Benchmark for PrOI (P4/nmm)

Lattice constant c
- calculated, PBE: 10.14 Å
- expt.: 9.162 Å
- expt.: 9.162 Å (PbFCl type)

Lattice constant a
- calculated, PBE: 4.059 Å
- expt.: 4.086 Å (diffraction)
- expt.: 4.085 Å (PbFCl type)

Volume
- calculated, PET-OMat-S (machine-learned potential): 27.86 Å³/atom
- calculated, r²SCAN: 27.15 Å³/atom
- calculated, rev-vdW-DF2: 25.8 Å³/atom
- calculated, optB86b-vdW: 25.72 Å³/atom
- calculated, r2SCAN+D4: 26.37 Å³/atom
- calculated, PBE: 27.85 Å³/atom
- calculated, r2SCAN+rVV10: 25.87 Å³/atom
- expt.: 25.49 Å³/atom (diffraction)